Formula; Symmetry; Case; Theory; Remark; Result; experimental value
BaEuH2Cl2; Imma; -; r²SCAN; -; "longitudinal sound velocity vl (polycrystalline) 3.760 km s⁻¹; aggregate shear-wave velocity VS 2.128 km s⁻¹; elastic-constant Debye temperature TD 255.0 K"; -
anti-ThCr2Si2-type La2BiO2; -; Sc dopant on a Bi site (Sc_Bi), 1 of 5 replaced; r²SCAN; -; N(E) within ~0.4 eV of EF 0.200 states/eV per atom; -
Sc4BiS2; P21/m; Sn substituting for Bi, 1 in 4; PBEsol; -; substitutional energy 0.01 eV; -
CoMnS3; P21/m; -; PBEsol; -; "longitudinal sound velocity vl (polycrystalline) 5.709 km s⁻¹; aggregate shear-wave velocity VS 3.336 km s⁻¹; elastic-constant Debye temperature TD 453.0 K"; -
HfZr2TiC2N2; C2/m; -; r²SCAN; -; "unit cell dimension a 5.589 Å; cell length b 3.227 Å; c lattice constant 10.63 Å; volumetric mass density 8.109 g/cm3; mean distance to the closest neighbouring atom 2.256 Å; mean interatomic distance between titanium and its 6 nearest neighbouring atoms 2.198 Å"; -
SrBi2O4; C2/m; P dopant on an O site (P_O) (site 2 of 4), 1 of 16 replaced; LDA; doubtful: it includes the strain energy of another functional's geometry; substitutional energy 5.33 eV; -
Zr6C5; C2/m; neutral C vacancy (V_C) (site 1 of 3), C-rich case, periodic cell with 33 atoms; HSE06; doubtful: it includes the strain energy of another functional's geometry; defect formation energy 2.45 eV; -
Ag2ZnSiS2Te2; Fmm2; -; HSE06; -; calculated VBM–CBM gap 0.69 eV; -
Al2NP; Pmc21; As dopant on a N site (As_N), 1 of 16 replaced; r²SCAN; -; "unit cell dimension a 3.498 Å; cell length b 6.092 Å; c lattice constant 5.673 Å; mean distance between the dopant and its 4 nearest neighbours 2.360 Å; per-atom volume change ΔV/V0 2.466 %"; -
CaNiAl; Pbcm; -; r²SCAN; -; N(E) within ~0.4 eV of EF 0.485 states/eV per atom; -
Sr2Pt4Ga3Sb; P-4m2; neutral Sb-on-Ga antisite (Sb_Ga) (4-fold site), periodic cell with 30 atoms; HSE06; -; N(E) within ~0.4 eV of EF 0.316 states/eV per atom; -
Cr3C; Pnma; (001) surface, 11.2 Å film; MACE-MPA-0 (machine-learned potential); -; surface energy 3.28 J/m²; -
FrRbMnF5; Pmmm; Co dopant on a Mn site (Co_Mn), 1 of 4 replaced; RS-DDH; -; "calculated maximum gap around the Fermi energy 5.400 eV; calculated electronic gap between occupied and empty levels 5.400 eV; total spin moment per cell 0.000 μ_B; highest spin magnetic moment among all atomic sites 3.770 μ_B"; -
Ga2STe2 (100); Imm2; 10.3 Å thick; HSE06; -; surface energy 0.31 J/m²; -
BiSb3Te6; P21/m; -; PET-MAD-S 1.6 (machine-learned potential); -; "Voigt–Reuss–Hill shear modulus 9.10 GPa; modulus of elasticity (Hill average) 23.53 GPa; Voigt-Reuss-Hill Poisson ratio ν_VRH 0.292; longitudinal sound velocity vl (polycrystalline) 2.248 km s⁻¹; aggregate shear-wave velocity VS 1.217 km s⁻¹; elastic-constant Debye temperature TD 122.2 K"; "BiSb3Te6 (alloy, R-3m): shear modulus 20 GPa (ultrasonic pulse-echo); Bi0.5Sb1.5Te3 (alloy, R-3m): Young's modulus 51 GPa (polycrystal, melt spun, plasma activated sintered, pulse-echo), Poisson's ratio 0.28 (polycrystal, melt spun, plasma activated sintered)"
FrLuS2; -; (11-20) film, about 8 Å thick (on the ordered crystal's own axes), with K for the outermost Fr; HSE06; -; ionization potential 5.11 eV; -